Calculated properties

Calculations on PtCu3 (P2/m) with revPBE yield a density of states within about 0.2 eV of the Fermi level of 0.393 states/eV per atom and a mean Fermi velocity of 6.343 10⁵ m/s.
Calculations on CaHfLi2Sn4 intermetallic (P4/mmm, no. 123) with PBEsol (remark: doubtful) yield a density of states within about 0.2 eV of the Fermi level of 0.391 states/eV per atom.
Calculations on ordered Ge0.25Si0.75O2 (P321, no. 150) with PBE (remark: doubtful: it includes the strain energy of another functional's geometry) yield a formation energy of -2.5 eV/atom.
With PBE+U, we obtain for La3NiMnO8 (lanthanum nickel manganese oxide) (Cmcm, no. 63) a net magnetic moment of 0.0 μB/atom.
Calculations on CdMgSSe (P3m1) (+1.5% biaxial strain in the (0001) plane) with PBE yield a lowest optical phonon at the zone centre (negative if imaginary) of 49.64 cm⁻¹, a mean electronic relative permittivity of 5.339 and a long-wavelength refractive index (mean over directions) of 2.311.
Calculations on CRu4Si3 (R3, no. 146) with MACE-MPA-0 (machine-learned potential) yield a lowest optical phonon at the zone centre (negative if imaginary) of 124.0 cm⁻¹.
Calculations on Ag2CuSn intermetallic (Pmm2, no. 25) (uniaxial ε_[001] = +1%, ε⊥ = 0) with r²SCAN yield a density of states within about 0.2 eV of the Fermi level of 0.263 states/eV per atom, an energy relative to the unstrained cell of 0.611 meV/atom and a uniaxial stress, positive in tension of 1.232 GPa.
Calculations on monoclinic lanthanum tantalate with PBE yield a volume of 14 Å³/atom. In the lab, it shows a volume of 13.58 Å³/atom (diffraction).
Calculations on hexagonal close-packed zinc with PBE (remark: without LO-TO splitting) yield a highest zone-center phonon frequency of 155 cm-1. As measured, it has a highest zone-centre phonon of 4.57 THz (hcp, 80 K, Γ3+ mode).
With RPBE, we obtain for R8 silicon (+1% biaxial strain parallel to (0001)) (remark: without LO-TO splitting) a highest zone-center phonon frequency of 452 cm-1. Measurements on unstrained Si (diamond cubic, Fd-3m) find a highest zone-centre phonon of 520 cm⁻¹ (single crystal, micro-Raman).
With PBE, we obtain for ordered Ta0.25Nb0.75P (Pmm2, no. 25) a density of states within about 0.4 eV of the Fermi level of 0.546 states/eV per atom.
Calculations on ordered Hf0.5Ti0.5IrSi2 (Pm, no. 6) (-2% biaxial strain parallel to (001)) with PBEsol yield a density of states within about 0.2 eV of the Fermi level of 0.557 states/eV per atom, an energy relative to the unstrained cell of 10.04 meV/atom and a mean in-plane stress, positive in tension of -5.597 GPa.
With optB88-vdW, we obtain for PdPbBi intermetallic (I4mm, no. 107) (+1.5% biaxial strain parallel to (001), zero out-of-plane strain) a density of states at the Fermi level of 0.443 states/eV per atom, a mean Fermi velocity of 8.261 10⁵ m/s, an energy relative to the unstrained cell of 3.940 meV/atom and a mean in-plane stress, positive in tension of 1.524 GPa.
With PBEsol, we obtain for wurtzite magnesium telluride a static dielectric constant of 8. In experiments on it, the static permittivity is 6.1 (β, wurtzite).
With PBEsol, we obtain for NiAs-type iron(II) telluride (uniaxial strain ∥ [0001]: -1%) a density of states within about 0.2 eV of the Fermi level of 0.818 states/eV per atom, a mean Fermi velocity of 3.546 10⁵ m/s, a spin polarisation near the Fermi level of -8.50 %, a largest spin moment on one atom of 1.510 μB, an energy relative to the unstrained cell of 1.000 meV/atom and a uniaxial stress, positive in tension of -1.907 GPa. When unstrained FeTe (P4/nmm) is measured, the ordered moment is 2 μB (for Fe).
With PET-OMat-S (machine-learned potential), we obtain for Fe2PtNi5 intermetallic (P4/mmm, no. 123) a lowest optical phonon at the zone centre (negative if imaginary) of 120.7 cm⁻¹.
With r²SCAN, we obtain for GeHfO6Zn2 (R3, no. 146) (P = 4 GPa) a theoretical smallest direct gap of 3.885 eV.
Calculations on InAl5As6 (indium aluminum arsenide) (P3m1, no. 156) (strained +2.4% in shear between [1-100] and [11-20]) with MS2 yield a hole mass (harmonic mean over directions) of 0.291 m_e.
Calculations on CdZn2Se3 (cadmium zinc selenide) (P3m1, no. 156) with LDA yield a theoretical band gap of 0.5 eV.
With PBEsol, we obtain for 2H delafossite silver aluminum oxide (+0.5% biaxial strain parallel to (0001)) (remark: doubtful) a hole mass (harmonic mean over directions) of 1.998 m_e.
Calculations on ordered CdS0.5Se0.5 (P3m1, no. 156) (+2.4% biaxial strain parallel to (10-10)) with PBE yield a theoretical band gap of 0.4 eV.
Calculations on ZrMoN2 (P-6m2) with PET-MAD-S 1.6 (machine-learned potential) yield a formation energy of -1.0 eV/atom.
Calculations on CdZnSe2 (Cm) with PBEsol yield a lattice constant a of 15.30 Å, a lattice constant b of 4.128 Å, a lattice constant c of 7.200 Å, a density of 5.529 g/cm³, a mean distance to the nearest neighbour of 2.493 Å and a β of the conventional cell of 117.5 °.
Calculations on ordered InP0.25As0.75 (Pmm2, no. 25) (+3.6% biaxial strain parallel to (001)) with PBE yield a mean in-plane stress, positive in tension of 2.255 GPa.